First-principles data

Calculations on In2Ga5As7 (No. 160) with PET-OMAD-S (machine-learned potential) (remark: without LO-TO splitting) yield a top zone-centre optical mode of 262 cm^-1.
Calculations on monoclinic InSe (C2/m) with PET-OMat-S+D3(BJ) (machine-learned potential) yield a shear modulus (VRH average) of 11.93 GPa, a Hill Young's modulus E_H of 31.11 GPa, a total energy with respect to the P63/mmc structure of -0.54 meV/atom and a ν (Hill average) of 0.303.
Calculations on ordered KCl0.5Br0.5 (No. 123) (at 4.5 gigapascals) with DFT (PBE) (remark: without LO-TO splitting) yield a top zone-centre optical mode of 192 cm^-1.
With DFT (PBEsol), we obtain for Pb2SnHfO6 (No. 160) (under uniaxial strain of -1.5% in the [11-20] direction) a m_e* of 0.35 m0.
Calculations on ordered MoS0.25Se1.75 (No. 8) (under uniaxial strain of +1.6% in the [010] direction) with PBE+D3(BJ) (remark: doubtful) yield a m_e* of 0.55 m0.
With vdW-DF-C09, we obtain for MnSbS3 (No. 148) (under biaxial strain of -0.8% in the (0001) plane) (remark: doubtful: the gap is so narrow that the bands may be inverted) a direction-averaged hole mass m_h (harmonic mean) of 1.105 m0.
Calculations on BiAs (R3m) (on the lattice of BiSb) with rVV10 (remark: without LO-TO splitting) yield a top zone-centre optical mode of 140 cm^-1.
With DFT (PBE), we obtain for Li2MgSb (No. 123) a Debye temperature derived from elastic moduli of 360.1 K.
With LDA+SOC, we obtain for a sheet of WS2 a calculated bandgap of 1.6 eV.
With WC, we obtain for CaF2-type nickel disilicide (under biaxial strain of +2% in the (111) plane, other dimensions fixed) a density of states within about 0.2 eV of the Fermi energy of 0.319 states/eV per atom and a mean magnitude of the group velocity on the Fermi surface of 6.832 10⁵ m/s.
With MACE-MPA-0 (machine-learned potential), we obtain for jacutingaite (Pt2HgSe3) a ΔE_f of -0.4 eV atom⁻¹.
Calculations on a 2D sheet of ordered NbSe1.5Te0.5 with DFT (PBE) (remark: doubtful) yield a workfunction of 5.4 eV.
Calculations on epsilon-dititanium nitride (under biaxial strain of +1% in the (001) plane) with GFN1-xTB (tight binding) yield an E(ε) − E(0) of 2.506 meV/atom and an average in-plane normal stress (+ tensile, − compressive) of 2.641 GPa.
With optB88-vdW, we obtain for HfSi4C5 (No. 156) (remark: doubtful) a direction-averaged hole mass m_h (harmonic mean) of 0.809 m0.
Calculations on ordered Ba2NCl0.2Br0.8 (No. 166) (under uniaxial strain of +0.75% in the [11-20] direction) with DFT (PBEsol) yield a calculated E_g (direct) of 0.931 eV.
With DFT (PBEsol), we obtain for Co3Pd (No. 166) (under biaxial strain of -3% in the (0001) plane) a strain component in the direction normal to (0001) of 1.935 %.
With DFT (PBE), we obtain for Cd3SSe2 (Cm) a D_calc of 5.108 g/cc, a mean distance to the closest neighbouring atom of 2.618 Å, an a of 7.486 Å, a cell parameter along the b axis of 12.97 Å, a length of lattice vector c of 7.489 Å and a β angle of the conventional unit cell of 109.4 degrees.
With rev-vdW-DF2, we obtain for ferrous chloride (No. 12) (under uniaxial strain of +1.5% in the [010] direction) (remark: not the ground state; doubtful) a density of states within about 0.4 eV of the Fermi energy of 0.947 states/eV per atom.
Calculations on ordered In0.75Al0.25As (No. 25) with DFT (PBEsol) yield an a of 4.233 Å, a cell parameter along the b axis of 8.470 Å, a length of lattice vector c of 5.967 Å, a D_calc of 5.209 g/cc and a mean distance to the closest neighbouring atom of 2.546 Å.
With vdW-DF-cx, we obtain for a sheet of PbI2 a calculated E_g (direct) of 3.033 eV.
Calculations on Mo2S3Te (Imm2) with PBE+D3(BJ) yield a m_e* of 0.64 m0.
With PET-OMat-S (machine-learned potential), we obtain for AlBAs2 (No. 160) a mean atomic volume of 19 Å³ per atom.
Calculations on GaTaAs2I2 (No. 6) (at 1 gigapascals) with HSEsol yield a calculated bandgap of 0.3 eV.
Calculations on HfSiO4 (Cmmm) (at 1.5 GPa) with DFT (PBEsol) (remark: without LO-TO splitting) yield a top zone-centre optical mode of 860 cm^-1. As measured, HfSiO4 (I41/amd) at ambient pressure has a highest zone-centre phonon of 1018 cm⁻¹ (Raman spectroscopy).
Calculations on La6ZnGeC2 (No. 123) with PBE+D3 yield a density of states within about 0.2 eV of the Fermi energy of 0.912 states/eV per atom.
With DFT (PBE), we obtain for WTi3O8 (No. 65) a ΔE_f of -2.7 eV atom⁻¹.
With PET-OMat-S (machine-learned potential), we obtain for Ni3Si (Pm-3m) a mean atomic volume of 11 Å³ per atom.
Calculations on a 2D sheet of SbNbSe4 with DFT (PBE) yield a density of states within about 0.2 eV of the Fermi energy of 0.220 states/eV per atom.
With DFT (PBEsol), we obtain for ordered Ba0.5Sr0.5TiO3 (No. 123) (under biaxial strain of +3% in the (001) plane) a mean atomic volume of 13 Å³ per atom.
Calculations on rock-salt HfC (Fm-3m) with DFT-LDA yield a mean atomic volume of 12 Å³ per atom.
Calculations on ordered In0.25Ga0.125Al0.625N (No. 156) (under biaxial strain of +1.6% in the (0001) plane) with DFT (PBE) yield a calculated E_g (direct) of 0.988 eV.
With r2SCAN meta-GGA, we obtain for a sheet of W3MoS7Te (+2.4% biaxial strain in its plane) a direction-averaged hole mass m_h (harmonic mean) of 1.589 m0, an E(ε) − E(0) of 17.39 meV/atom and an avg. in-plane σ_2D (tension > 0) of 3.792 N/m.